Computed values

| compound | symmetry | system | method | remark | calculated smallest direct gap [eV] | measured |
|---|---|---|---|---|---|---|
| Ga2Al3Sb5 | I-4m2 | - | GGA-PBEsol | - | 0.743 | - |
| tetragonal rubidium calcium fluoride RbCaF$_{3}$ (100) | P4/mbm, No. 127 | 12.5 Å thick film | GW (G0W0@PBEsol) | doubtful | 9.713 | bulk RbCaF3 (Pm-3m): band gap 10.9 eV |
| Ni2SeS3 | P-3m1 | sheet, 1 layer | rVV10 | - | 0.853 | - |
| tetragonal intermetallic InAlBi$_{2}$ (110) | I$\bar{4}$2d, No. 122 | 9.3 Å thick film | sX-LDA | - | 0.614 | - |